Simulation summary

When the point defect Sc(Ba) in CaC2-type BaO₂ (5% Sc) is calculated with DFT (PBEsol), the total magnetic moment per cell is 1 Bohr magnetons and the max. atomic spin moment m_s is 0.584 Bohr magnetons.

We ran DFT-LDA on the point defect Sb(Pb) (site 1 of 2) in Br₆KPb₂Tl in R3, rhombohedral (1 in 6) (remark: doubtful: the moment doesn't fit the electron count, so bands are partly filled on this k-mesh) and found that its calculated largest energy gap near the Fermi level is 1.683 eV and its calculated HOMO-LUMO gap is 0.000 eV.

We ran HSE06+D3(BJ) on Cu2MoBr6 in R-3 and found that its max. atomic spin moment m_s is 1.752 Bohr magnetons.

We ran r2SCAN meta-GGA on the (001) surface of Pd3AuZn in C2/c (4.5 Å film) and found that its DOS within ~0.2 eV of E_F is 0.457 states/eV per atom.

When the neutral point defect Rh(Ga) in Ga₂Pt₂Rh in P3̄m1, trigonal (45-atom cell, from the pure elements) is calculated with r2SCAN+SOC, the energy of formation is 3.00 eV.

When Fe₆Ni₄PdPt₃ in P1, triclinic is calculated with EAM (force field), the atomic volume is 11.9 A^3/atom.

When the (010) surface of Rb2CuTaSe4 in Fddd (10.4 Å film) is calculated with HSE06 hybrid DFT, the mean nearest-neighbour distance is 2.659 Å, the film thickness measured between the outermost atomic centers is 9.683 Å and the min. internuclear distance is 2.389 Å.

We ran HSE06 hybrid DFT on rhombohedral BaBiO₃ in R3̄, rhombohedral and found that its calculated largest energy gap near the Fermi level is 0.801 eV and its calculated HOMO-LUMO gap is 0.801 eV.

We ran r2SCAN meta-GGA on the point defect P(N) (next to 1 Al and 3 Ga) in Al₂Ga₅InN₈ in P4̄m2, tetragonal (1 in 16) and found that its calculated largest energy gap near the Fermi level is 1.687 eV and its calculated HOMO-LUMO gap is 1.687 eV.

We ran r2SCAN meta-GGA on the point defect Ru(Rh) in Cu₂Rh₂Zn₃ in R3̄m, rhombohedral (25% Ru) and found that its lattice parameter a is 4.158 Å, its c is 18.10 Å, its average distance from the dopant site to its 14 nearest neighbors is 2.728 Å and its relative change in volume per atom is 0.106 %.

We ran SevenNet-0 (machine-learned potential) on NpRu₂Si₂ in I4/mmm, tetragonal and found that its atomic volume is 16.7 A^3/atom. Experiment gives it a volume of 16.33 Å³/atom (diffraction).

We ran DFT (PBEsol) on the (0001) facet of AlGa₂Pt₂ in P3̄m1, trigonal (10.3 Å film) and found that its electron work function is 4.40 eV.

When the (112̄0) facet of Al₅Co₂Ni₂Ru in Cm, monoclinic (4.1 Å film) is calculated with DFT (PBEsol), the specific surface energy is 2.23 J/m2.

We ran DFT (PBEsol) on the neutral point defect Vac(In) (site 2 of 6) in As₃In₆P₂Sb in P3m1, trigonal (36-atom cell, from the pure elements) and found that its energy of formation is 1.76 eV.

We ran r2SCAN+SOC on the point defect Ag(Cd) in Cd₂RaSb₂ in P3̄m1, trigonal (1 in 12) (remark: doubtful: it includes the strain energy of another functional's geometry) and found that its ΔE_sub is 0.76 eV.

When Al₃N₇Sc₄ in R3m, rhombohedral is calculated with SevenNet-0 (machine-learned potential), the incompressibility is 259 GPa.